Calculated properties

Crystal, Symmetry, Theory, Remark, Result, expt.
TlSbO3, R-3, HSE06, -, calculated minimum vertical gap between the valence and conduction bands 3.53 eV, -
orthorhombic inverse perovskite Sr₃SiO, -, r2SCAN+rVV10, -, calculated minimum vertical gap between the valence and conduction bands 0.48 eV, "optical gap 0.84 eV (from a Tauc plot for a direct gap, at room temperature, by diffuse reflectance, on a pressed powder)"
Ag₃F₂, #12, HSE06, -, calculated minimum vertical gap between the valence and conduction bands 2.93 eV; D_calc 7.07 g/cm³, -
PbMnF₆, #166, HSE06, -, calculated minimum vertical gap between the valence and conduction bands 4.54 eV, -
CaTiO₃, #194, HSE06, -, calculated minimum vertical gap between the valence and conduction bands 3.17 eV, "CaTiO3 (orthorhombic perovskite, Pnma): smallest direct gap 3.5 eV (Gamma-Gamma, approximate)"
LuAlCl₆, #5, HSE06, -, calculated minimum vertical gap between the valence and conduction bands 6.16 eV, -
Ba2BN2H, Cmcm, r2SCANh, -, calculated minimum vertical gap between the valence and conduction bands 2.87 eV; D_calc 4.51 g/cm³; energy relative to competing phases 38 meV atom⁻¹, -
CsBi₂F₇, #164, r2SCAN, -, calculated minimum vertical gap between the valence and conduction bands 5.38 eV, -
TlPr₂CuO₆, #14, r2SCAN, 4f levels left out, calculated minimum vertical gap between the valence and conduction bands 0.69 eV, -
MnFe₂O₄, #160, HSE06, -, calculated minimum vertical gap between the valence and conduction bands 2.16 eV; D_calc 4.99 g/cm³; energy relative to competing phases 32 meV atom⁻¹, "MnFe2O4 (jacobsite, Fd-3m): density 5.1 g/cm³"
KLi2NbO4, Cc, r2SCANh, -, calculated minimum vertical gap between the valence and conduction bands 6.28 eV; D_calc 3.23 g/cm³; energy relative to competing phases 48 meV atom⁻¹, -
AlOF, #31, PBE, -, calculated minimum vertical gap between the valence and conduction bands 4.96 eV, -